When hexagonal RuAl<sub>3</sub> (space group No. 194) (+1% biaxial strain in the (11-20) plane) is calculated with PBEsol, the cell volume per atom is 15.4 A^3/atom.

When LaPt2Zn2 (space group I4/mmm) is calculated with PBEsol, the bulk modulus B is 119 GPa.

When Ba2Lu2O5 (space group P4/mmm) is calculated with WC, the calculated electronic band gap is 2.03 eV.

When orthorhombic Mg<sub>2</sub>TlSbN<sub>4</sub> (space group No. 31) is calculated with PBEsol, the m<sub>h</sub>* (harmonic average over directions) is 0.966 m_e.

We ran v2-sregTM on tetragonal ScAu<sub>2</sub>O<sub>4</sub> (space group No. 88) (remark: doubtful: a missing or small moment may come from starting with too little spin, or none) and found that its DOS near E<sub>F</sub> (about ±0.4 eV) is 0.522 states/eV per atom.

When monoclinic Cu<sub>4</sub>CdAl (space group No. 12) is calculated with r²SCAN, the cell volume per atom is 13.3 A^3/atom.

Measurements on C10H22 (P-1) find a = 4.174, b = 4.724, c = 13.507 Å (150 K, on the paper's own axes). When n-decane (C<sub>10</sub>H<sub>22</sub>) (at 2 GPa) is calculated with HSE06+D3, the unit cell dimension a is 3.843 Å, the b is 4.314 Å, the cell parameter along the c axis is 13.07 Å, the theoretical density is 1.129 g/cc, the ⟨d<sub>NN</sub>⟩ is 1.092 Å and the minimum first-shell distance around H is 1.089 Å.

We ran vdW-DF-cx on orthorhombic ZrMoSi (space group No. 62) (+1.5% biaxial strain in the (001) plane) and found that its DOS near E<sub>F</sub> (about ±0.4 eV) is 0.490 states/eV per atom.

We ran PBEsol on 5H-BaCrO<sub>3</sub> (on the lattice of BaVO3) and found that its DOS near E<sub>F</sub> (about ±0.4 eV) is 0.478 states/eV per atom, its spin polarisation of the electronic states near the Fermi level is 82.12 % and its largest atomic spin magnetic moment is 1.803 Bohr magnetons.

We ran PET-OMat-S (machine-learned potential) on Co6BPb2 (space group P-62m) and found that its C44 is 32.00 GPa and its Poisson's ratio ν<sub>H</sub> in the Hill approximation is 0.422.

When trigonal TiV<sub>3</sub>Pb<sub>2</sub>Ge<sub>2</sub> (space group No. 156) is calculated with LDA, the magnetization M is 0.00 μ_B/atom.

When MnCu2Ga (space group P4/mmm) is calculated with PBEsol (remark: not the ground state; doubtful: it relaxed to a cell whose proportions differ from the given one's by over 8%; without LO-TO splitting), the maximum zone-center phonon frequency (no LO-TO splitting) is 272 cm^-1.